Computed values

At the DFT (PBEsol) level, Ru₃Co₄Ag (Cm) shows an average volume per atom of 12 A^3/atom.
At the MACE-MPA-0 (machine-learned potential) level, NiAs-type IrSn (at 3 GPa) shows an average volume per atom of 20 A^3/atom. In the lab, IrSn (P63/mmc) at ambient pressure shows a volume of 19.05 Å³/atom (diffraction).
At the DFT (PBEsol) level, Pt₂In (P6₃/mmc) shows an average volume per atom of 17 A^3/atom.
According to CHGNet 0.3.0 (machine-learned potential), A15 V₃Sn (under biaxial strain of -1% in the (111) plane) has an average volume per atom of 15 A^3/atom. In the lab, unstrained V3Sn (Pm-3n) shows a volume of 15.44 Å³/atom (diffraction).
According to r2SCAN meta-GGA, Ba2PtCuSb2 (P-6m2) (+1.5% biaxial strain in the (0001) plane) has an average volume per atom of 30 A^3/atom.
At the GAM level, CoNiAl₁₂ (P1̄) shows an average volume per atom of 15 A^3/atom.
At the DFT (PBEsol) level, Pd3Ni4 (Immm) shows an average volume per atom of 12 A^3/atom.
According to PET-OMat-S (machine-learned potential), MnAu₉Cu₂ (P4/mmm) (at 15 GPa) has an average volume per atom of 15 A^3/atom.
At the DFT (PBEsol) level, AcRuCoO6 (P312) shows an average volume per atom of 13 A^3/atom.
At the EAM (force field) level, AlMo₃ (Fm3̄m) shows an average volume per atom of 16 A^3/atom.
According to HSE06 hybrid DFT, YTaN₂O (Pmc2₁) (at 5 GPa) has an average volume per atom of 13 A^3/atom.
According to vdW-DF-cx, Nb2CoNi2Si4 (P3m1) has an average volume per atom of 14 A^3/atom.
According to r2SCAN meta-GGA, MnFe₄Al₃ (P4/mmm) (under uniaxial strain of -1% in the [001] direction) (remark: doubtful: it relaxed to a cell whose proportions differ from the given one's by over 8%) has an average volume per atom of 13 A^3/atom.
At the DFT (PBEsol) level, Ti3Ni4 (R-3) (at 6 GPa) shows an average volume per atom of 12 A^3/atom. Experimentally, Ti3Ni4 (R-3) at ambient pressure has a volume of 13.23 Å³/atom (diffraction).
According to SCAN, ordered Hf₀.₅Zr₀.₅Al₂ (F4̄3m) has an average volume per atom of 17 A^3/atom.
According to DFT-LDA, chalcopyrite lithium indium ditelluride (I4̄2d) has an average volume per atom of 31 A^3/atom.
At the r2SCAN meta-GGA level, K₈NaLi₃P₄ (Imm2) shows an average volume per atom of 28 A^3/atom.
At the r2SCAN+rVV10 level, NbRuCo (P6₃/mmc) shows an average volume per atom of 14 A^3/atom.
According to DFT-LDA, chromium monocarbide (Fm3̄m) (remark: doubtful) has an average volume per atom of 8 A^3/atom.
According to DFT (PBEsol), AlMo₅ (Cmmm) (under biaxial strain of -0.75% in the (010) plane) has an average volume per atom of 15 A^3/atom.
According to MACE-MPA-0 (machine-learned potential), Fe₄CoNi₁₅ (P4/mmm) (at 6 GPa) has an average volume per atom of 11 A^3/atom.
At the HSE06 hybrid DFT level, ordered Rh₅Si₀.₅Ge₂.₅ (Pm) shows an average volume per atom of 14 A^3/atom.
At the SevenNet-0 (machine-learned potential) level, USbBi (P4/nmm) (under biaxial strain of +3.6% in the (100) plane) shows an average volume per atom of 30 A^3/atom.
According to DFT (PBEsol), TiCo₄Al₃ (P4/mmm) (under biaxial strain of +2.4% in the (110) plane) has an average volume per atom of 12 A^3/atom.